{"compound": "normal spinel Mg2TiO4", "space_group": "Fd-3m, no. 227", "method": "PBEsol", "mass density [g/cm^3]": 3.626, "average nearest-neighbour interatomic distance [Å]": 1.908, "cell length a [Å]": 8.377, "⟨dNN⟩ (Ti site, 4-fold coordination) [Å]": 1.839, "measured": "density 3.52 g/cm³ (293 K), a = 8.44 Å (spinel, inverse spinel)"}
{"compound": "MgCdS2", "space_group": "R3m", "method": "PBEsol", "remark": "without LO-TO splitting", "top zone-centre optical mode [cm⁻¹]": 335}
{"compound": "antifluorite Mg2Sn", "space_group": "Fm-3m, no. 225", "system": "at 1.5 GPa", "method": "PET-OMAD-S (machine-learned potential)", "G_VRH [GPa]": 23.16, "aggregate Young's modulus Y (VRH) [GPa]": 59.50, "elastic modulus C11 [GPa]": 71.94, "elastic modulus C12 [GPa]": 33.08, "elastic modulus C44 [GPa]": 26.05, "Poisson's ratio (Hill)": 0.285, "measured": "Mg2Sn (Fm-3m) at ambient pressure: shear modulus 34.2 GPa (single crystal, isotropic average of measured single-crystal elastic constants), C11 82 GPa, C12 20.8 GPa (300 K), C44 36.6 GPa"}
{"compound": "WRuGe2", "space_group": "Fm-3m", "method": "PET-MAD-S 1.6 (machine-learned potential)", "compression modulus [GPa]": 196}